formula  symmetry  case  theory  remark  result  lab value
monoclinic GaBiS₂  P2/c  -  PET-OMat-S (machine-learned potential)  -  lowest zone-center optical phonon frequency (negative if imaginary) 33.48 cm⁻¹  -
CoAl2  Fm-3m  on the lattice of PtAl2  DFT-HSE06  -  density of states N(E) averaged over approximately E_F ± 0.2 eV 0.298 states/eV per atom; spin polarization near the Fermi level -7.69 %; largest atomic spin magnetic moment 1.929 μ_B  -
CaMg5Se6  C2/m  +1% biaxial strain in the (100) plane  DFT-r2SCAN  -  volume per atom 22 Å³ per atom  -
P  P2/m  -  HSE06+D3(BJ)  -  volume per atom 18 Å³ per atom  P (Cmce): volume = 19.03 Å³/atom (293 K, diffraction)
tetragonal CaMgYZn  P4mm  -  PET-OMat-S (machine-learned potential)  doubtful: it relaxed to a cell whose proportions differ from the given one's by over 8%  bulk elastic modulus 35 GPa  -
orthorhombic PtGe₂  Pnnm  -  r2SCAN+rVV10  doubtful: it includes the strain energy of another functional's geometry  E_f -0.3 eV atom⁻¹  -
orthorhombic Rb₃CuI₂  Immm  -  DFT (LDA)  without LO-TO splitting  ω_max(Γ) 98 cm⁻¹  -
rhombohedral SnSb₃  R-3m  -  DFT-PBEsol  -  E_f 0.0 eV atom⁻¹  -
trigonal NaLi₂YP₂  P-3m1  -  PBEsol+SOC  -  volume per atom 17 Å³ per atom  -
Ta2V3Cr  R-3m  -  DFT-PBEsol  -  lowest zone-center optical phonon frequency (negative if imaginary) 164.0 cm⁻¹  -
KIrS2  P-3m1  -  DFT-r2SCAN  -  lowest zone-center optical phonon frequency (negative if imaginary) 102.5 cm⁻¹; orientationally averaged electronic relative permittivity ε_r,∞ 7.673; static refractive index n(0) averaged over directions 2.770  -
tetragonal ordered Ge₀.₉Si₀.₁  I-4  -  optB86b-vdW  -  volume per atom 24 Å³ per atom  -
monoclinic W₂Ru₂CN  Pm  -  DFT-r2SCAN  -  λ_e-ph 0.510; electron mean free path (EMFP) at 300 K 3.218 nm  -
orthorhombic TiCoCuAl  Pmm2  -  EAM (force field)  doubtful: it relaxed to a cell whose proportions differ from the given one's by over 8%  bulk elastic modulus 102 GPa  -
rhombohedral Ca₄As₂HBr  R-3m  lattice fixed to that of Sr₄As₂HBr  DFT-HSE06  -  theoretical direct band gap 2.542 eV  -
rhombohedral RuTi  R-3m  -  PET-OMAD-S (machine-learned potential)  -  isotropic shear modulus μ (Hill approximation) 103.1 GPa; isotropic Young's modulus in the Voigt–Reuss–Hill (VRH) scheme 265.0 GPa; second-order elastic constant C11 396.4 GPa; second-order elastic constant C12 110.9 GPa; second-order elastic constant C44 82.68 GPa; ω_max(Γ) of the simulation cell 268.5 cm⁻¹  -
monoclinic Nb₂ZnCl₆  C2/m  -  DFT (LDA)  -  density of states N(E) averaged over approximately E_F ± 0.2 eV 0.286 states/eV per atom  -
Fe9ZnCd2  Cmmm  -  DFT-PBEsol  doubtful  density of states N(E) averaged over approximately E_F ± 0.4 eV 1.097 states/eV per atom; spin polarization near the Fermi level 1.46 %; largest atomic spin magnetic moment 1.924 μ_B  -
6H-ZnS  -  at 3 GPa  MACE-MPA-0 (machine-learned potential)  -  volume per atom 19 Å³ per atom  ZnS (4-layer polytype, P63mc) at ambient pressure: volume = 19.81 Å³/atom (diffraction)
monoclinic CaSrSb₂As₂  Pm  lattice fixed to that of BaSrSb₂As₂  DFT-HSE06  doubtful  density of states N(E) averaged over approximately E_F ± 0.2 eV 0.271 states/eV per atom  -
tetragonal Hf₃Cu₂Zn  P4/mmm  -  r2SCAN+SOC  -  magnetic moment 0.3 μB/atom  -
Cu10InSn  C2/m  -1.6% biaxial strain in the (010) plane  PET-MAD-S 1.6 (machine-learned potential)  without LO-TO splitting  ω_max(Γ) 239 cm⁻¹  -
orthorhombic Pd₉Al₂In  Immm  -  AM05  -  theoretical bandgap energy 0.0 eV  -
orthorhombic Fr₂PdPtH₄  Amm2  -  DFT-PBEsol  -  density of states N(E) averaged over approximately E_F ± 0.4 eV 0.119 states/eV per atom; isotropic shear modulus μ (Hill approximation) 7.03 GPa; isotropic Young's modulus in the Voigt–Reuss–Hill (VRH) scheme 18.93 GPa; ω_max(Γ) of the simulation cell 1753 cm⁻¹; FrPdH₂–FrPtH₂ mixing energy (Cmcm endmembers as reference) -16.99 meV per atom; ν_H 0.347  -